monoclinic cobalt monogermanide was studied in HSE12s, where its computed band-gap energy equals 0.00 eV. Experiment gives CoGe (P213) a band gap of 0 eV (metallic, no gap). InGaAlP3 (I4mm) (on the lattice of InGaAlAs3) was studied in SCAN, where its DOS within ~0.2 eV of EF equals 0.311 states/eV per atom. Within PET-OMAD-S (machine-learned potential), AuSi4Sb2 (C2/m) (-1% biaxial strain in the (001) plane) is found to have a mean atomic volume of 20.8 A^3/atom. Within DFT-HSE06, Rb6OSe2 (P-3m1) is found to have an a of 7.726 angstrom, a lattice parameter c of 5.853 angstrom, a volumetric mass density of 3.769 g/cm^3 and a nearest-neighbor distance averaged over all atoms of 2.894 angstrom. Within PET-OMat-S (machine-learned potential), V4Fe5Ga (P4/mmm) is found to have an E_f of -0.17 eV atom⁻¹. Within DFT-PBEsol, MgGa2SnN4 (Pmm2) is found to have a computed band-gap energy of 0.44 eV. Within DFT-PBEsol, Au2AlGaSSe3 (P1) is found to have a lowest zone-center optical phonon frequency (negative if imaginary) of 42.09 1/cm, a mean electronic dielectric constant ε∞ of 8.969 and a zero-frequency electronic refractive index (directional average) of 2.995. CdHgS2 (P2_1/m) was studied in HSEsol, where its me* equals 0.20 m_e. Within rVV10, C9H3BCl4F2N2 (P-1) is found to have a mean atomic volume of 13.4 A^3/atom. As measured, it has a volume of 13.74 Å³/atom (90 K, diffraction). SrSnO3 (strontium stannate) (Imma) (-1% biaxial strain in the (100) plane) was studied in LMBJ, where its me* equals 0.37 m_e. Within DFT-r2SCAN, Ir3Co (Imm2) (spins parallel) is found to have a net magnetic moment μ of 0.78 μB/atom. MnFe2Ni8 (C2/m) (+3.6% uniaxial strain along [100]) was studied in MEAM (force field), where its mean atomic volume equals 11.4 A^3/atom. Co3IrGe4 (C2/m) was studied in DFT-HSE06, where its mean atomic volume equals 13.7 A^3/atom. Within DFT-HSE06, Ca5Bi2O2 (P4/mmm) (+2.4% biaxial strain in the (001) plane) is found to have a computed direct gap Eg,dir of 1.592 eV, a median energy of optical transitions of 4.537 eV, a ΔE vs. the undeformed cell of 10.20 meV atom⁻¹ and an average in-plane stress (tensile positive) of 2.796 GPa. Within DFT-HSE06, Y3Zn2Ga (P-3m1) (+2.4% biaxial strain in the (0001) plane, other dimensions held) is found to have a DOS within ~0.2 eV of EF of 0.613 states/eV per atom, a ΔE vs. the undeformed cell of 13.28 meV atom⁻¹ and an average in-plane stress (tensile positive) of 3.532 GPa. Within MACE-MPA-0 (machine-learned potential), MoNi2Cu (I4/mmm) is found to have a modulus of rigidity (Hill average) of 94.19 GPa, an E_VRH of 248.2 GPa, a second-order elastic constant C11 of 303.5 GPa, a second-order elastic constant C12 of 174.6 GPa, a second-order elastic constant C13 of 193.8 GPa and a second-order elastic constant C33 of 309.9 GPa. LaAlS3 (R-3c) (+1.5% uniaxial strain along [1-100]) was studied in DFT-r2SCAN, where its mean atomic volume equals 20.6 A^3/atom. Within MS-B86bl, SrCuS2 (P4/mmm) is found to have a DOS within ~0.2 eV of EF of 0.275 states/eV per atom and a mean Fermi speed of 6.808 10⁵ m/s. Pb2MgSnS4 (R-3m) was studied in DFT-r2SCAN, where its me* equals 0.29 m_e. Within rVV10, urea phase IV (CH4N2O) (at 2 GPa) is found to have a d_max from O to its first coordination shell of 1.271 angstrom and a volume change of -11.13 %. TiNb2 (Cmcm) (-1% biaxial strain in the (100) plane) was studied in DFT-PBEsol, where its computed band-gap energy equals 0.00 eV. Within GFN1-xTB (tight binding), InGa5P6 (Pmm2) is found to have a mean atomic volume of 22.9 A^3/atom. CS2 (carbon disulphide) (Cmce) was studied in HSE06+D3, where its computed direct gap Eg,dir equals 4.269 eV and its median energy of optical transitions equals 5.285 eV. U2RhMg8 (P4/mmm) was studied in PET-OMat-S (machine-learned potential), where its second-order elastic constant C44 equals 33.91 GPa, its Hill-averaged Poisson ratio equals 0.263, its longitudinal wave velocity of the polycrystalline aggregate equals 3.917 km/s, its polycrystalline transverse sound velocity equals 2.221 km/s and its θD from elastic constants equals 256.0 K. Within rev-vdW-DF2, GeTiSe3 (R-3) (at 4.5 GPa) is found to have a DOS within ~0.2 eV of EF of 0.509 states/eV per atom and a max. atomic spin moment ms of 0.000 μB. Ti4Co3IrSb4 (P-43m) was studied in DFT-HSE06, where its strong-absorption onset (α = 10 μm⁻¹) equals 2.429 eV, its reflectivity at 589 nm equals 42.14 %, its refractive index at a wavelength of 193 nm equals 2.043 and its k at 193 nm equals 2.073. Within optPBE-vdW, AgIn3As2Te2 (P-4m2) is found to have an E_f of -0.23 eV atom⁻¹. AgNaIn2Se4 (I-42m) was studied in OFR2, where its me* equals 0.12 m_e. CrMn2Co (Fm-3m) (+0.8% biaxial strain in the (110) plane) was studied in MEAM (force field), where its ΔE vs. the undeformed cell equals 1.300 meV atom⁻¹ and its average in-plane stress (tensile positive) equals 2.165 GPa. HfTiSe2Te2 (Cm) was studied in rVV10, where its E_f equals -0.93 eV atom⁻¹. Within PBEsol+DMFT, MnSi (manganese monosilicide) (Pm-3m) is found to have a largest lasting magnetic moment of any d shell in the paramagnetic regime of 0.392 μB, a maximum equal-time d-shell moment of 1.852 μB and a QP mass enhancement of 1.432. C20H8S2 (P2_1/c) was studied in rVV10 (remark: doubtful), where its me* equals 7.76 m_e.